[PET-OMat-S (machine-learned potential)] SrZnSn intermetallic in P6_3/mmc: Hill shear modulus = 25.83 GPa, Hill-averaged Young's modulus = 62.05 GPa, Poisson's ratio (Voigt–Reuss–Hill average) = 0.201, longitudinal wave speed cL in a polycrystal = 3.616 km s⁻¹, polycrystalline shear wave velocity = 2.211 km s⁻¹, Debye temperature derived from elastic moduli = 238.0 K
[WC] Cs2NaAsBr2Cl4 in I4/mmm: volume = 29.6 Å3/atom
[MACE-MPA-0+D3(BJ) (machine-learned potential)] Ge3Ga3Sb3SeS2 in P31m, -2% uniaxial strain along [11-20] (remark: without LO-TO splitting): highest phonon wavenumber at q = 0 (without LO–TO splitting) = 248 cm⁻¹
[r²SCAN] VPt2Al in Fm-3m: min. optical phonon freq. at Γ (imag. as negative) = 70.59 cm⁻¹
[r²SCAN] CoPt7 intermetallic in I4/mmm: total magnetic moment per atom = 0.49 μB per atom
[PET-OMAD-S (machine-learned potential)] PdSe2 in Pa-3, +0.75% biaxial strain in the (001) plane: volume = 19.5 Å3/atom [measured: unstrained PdSe2 (Pbca): volume = 21.20 Å³/atom (diffraction)]
[HSE] BaSc2HfO6 in R3: computed energy gap = 5.98 eV
[vdW-DF2] MgScCo4 intermetallic in F-43m: electronic density of states near the Fermi level (within about 0.4 eV) = 1.098 states/eV per atom, spin polarization near the Fermi level = -58.69 %, largest local magnetic moment (spin contribution) = 1.276 μB